Calculated properties

Formula  Space group  Case  lab value  Functional  Remark  Result
ThCr2Si2-type SrCo$_2$P$_2$  I4/mmm  -  a = 3.794, c = 11.612 Å (uncollapsed tetragonal ThCr2Si2-type, 300 K, single crystal XRD)  PBEsol  -  length of lattice vector a 3.735 Å; unit-cell edge length c 11.46 Å; density ρ 5.555 g/cc; mean distance to the closest neighbouring atom 2.386 Å; minimum atomic pair distance r$_{min}$ 2.196 Å
Ta$_2$O$_5$  Cmmm  (0 1 0) slab, t$_{film}$ = 19.7 Å  -  optB88-vdW  -  IP 5.88 eV
Ni$_2$CuZn$_3$  P4/mmm  (1 1 0) slab, t$_{film}$ = 3.8 Å  -  PBEsol  doubtful  average DOS within approximately ±0.2 eV of the Fermi level 0.451 states/eV per atom
InGaSSe  P6$_3$mc  -  -  MACE-MPA-0+D3(BJ) (machine-learned potential)  -  bulk modulus K 37 GPa
MoSi2-type Hf$_2$Cu  -  -  a = 3.17, c = 11.133 Å (X-ray powder diffraction)  PBEsol  -  length of lattice vector a 3.137 Å; unit-cell edge length c 11.02 Å; density ρ 12.88 g/cc; mean distance to the closest neighbouring atom 2.805 Å; minimum atomic pair distance r$_{min}$ 2.805 Å
Ga3AlAs4  P3m1  neutral As vacancy (site 1 of 4), 32-atom cell, from the pure elements  -  LDA  doubtful: it includes the strain energy of another functional's geometry  E$_f$ 3.83 eV
AlP  -  (110) slab, film thickness ~12 Å  -  HSE06@PBE  -  calculated E$_{gap}$ 1.94 eV
wurtzite SiGe  P6$_3$mc  -  -  PBEsol  -  cell volume per atom 21.2 Å3/atom
BiSbSeTe$_2$  -  2D form  -  LDA  doubtful  IP 5.34 eV
TaW$_3$Mo$_2$  Amm2  -  -  PBEsol  -  average DOS within approximately ±0.4 eV of the Fermi level 0.459 states/eV per atom; formation energy referenced to the Fmmm phases of W$_2$Mo and Ta$_2$Mo -46.51 meV/atom
alpha-SnSe  Pnma  2D form, 3-layer stack  SnSe (alpha phase monolayer, staggered black-phosphorus type, Pnma): band gap = 2.12 eV (monolayer, film, 4.2 K, scanning tunneling spectroscopy)  r2SCAN  doubtful  calculated E$_{gap}$ 1.07 eV
GeSiO4  P-421m  -  -  HSE06@PBE  -  calculated E$_{gap}$ 4.96 eV
Ge3Si  P-6m2  -  -  PBEsol  -  calculated ε(lowest unoccupied) − ε(highest occupied) 0.024 eV
δ1-MoN  -  -  MoN (phase not stated): formation enthalpy = -17 kcal/mol  AM05  doubtful: it includes the strain energy of another functional's geometry  ΔH$_f$ -0.43 eV/atom
BaSnS2  P21/c  (010) surface, 6.2 Å film  bulk BaSnS2 (monoclinic, P21/c): band gap = 2.4 eV  HSE06@PBE  -  calculated E$_{gap}$ 2.83 eV
Mg$_5$Au$_2$Zn$_5$  Pm  -  -  PBEsol  -  density ρ 6.548 g/cc; mean distance to the closest neighbouring atom 2.741 Å; length of lattice vector a 5.294 Å; lattice constant b 3.002 Å; unit-cell edge length c 13.44 Å; lattice parameter β (conventional cell) 90.35 deg